With GGA-PBEsol, we obtain for CaCu₂S₂ (I4/mmm) a bulk modulus B of 86 GPa. Calculations on CdSc₂O₄ (Fd3̄m) with MACE-MPA-0 (machine-learned potential) yield a bulk modulus B of 132 GPa. With GGA-PBE, we obtain for fcc Ni a bulk modulus B of 200 GPa. Experiment gives Ni (Fm-3m) a bulk modulus of 183 GPa (polycrystal, 293 K). With MACE-MPA-0 (machine-learned potential), we obtain for Sr₂ZrRuO₆ (C2/m) a bulk modulus B of 154 GPa. With GFN1-xTB (tight binding), we obtain for Ge₃Si₂C (P3m1) a bulk modulus B of 86 GPa. Calculations on cubic AlAs with GGA-PBEsol yield a bulk modulus B of 72 GPa. In the lab, it shows a bulk modulus of 74 GPa (zincblende). With MACE-MPA-0 (machine-learned potential), we obtain for KLaSn₂O₆ (P4/mmm) a bulk modulus B of 148 GPa. With MACE-MPA-0 (machine-learned potential), we obtain for TiO₂ (P4₂/mnm) (on the lattice of SnO2) a bulk modulus B of 85 GPa. When unstrained TiO2 (rutile, P42/mnm) is measured, the bulk modulus is 206 GPa. With PET-OMAD-S (machine-learned potential), we obtain for HfSiC₂ (R3m) (remark: doubtful: the cell is unstable against strain in DFT) a bulk modulus B of 166 GPa. With PBE+D3(BJ), we obtain for MgGeN₂ (R3m) a bulk modulus B of 125 GPa. With PET-OMAD-S (machine-learned potential), we obtain for HfZr3N4 (P-3m1) (P-3m1 order with 25% unlike pairs) a bulk modulus B of 230 GPa. With PET-OMat-S (machine-learned potential), we obtain for TiPdNi2Si8 (Cmmm) a bulk modulus B of 125 GPa. Calculations on cubic ZrN with r2SCAN+rVV10 yield a bulk modulus B of 269 GPa. As measured, it has a bulk modulus of 248 GPa. Calculations on GaAl₂B₃Sb₆ (P3m1) with MACE-MPA-0 (machine-learned potential) yield a bulk modulus B of 67 GPa. With SevenNet-0 (machine-learned potential), we obtain for Mg₂Cu₃O₅ (I4̄m2) a bulk modulus B of 105 GPa. With GGA-PBE, we obtain for CsTe2O6 (R-3m) a bulk modulus B of 100 GPa.